First-principles data

HgTe (F-43m), +1.6% uniaxial strain along [001]
functional: PBE0
computed band gap E<sub>g</sub>: 0.00 eV
experiment: unstrained HgTe (F-43m): band gap 0 eV (a semimetal, at an unstated temperature)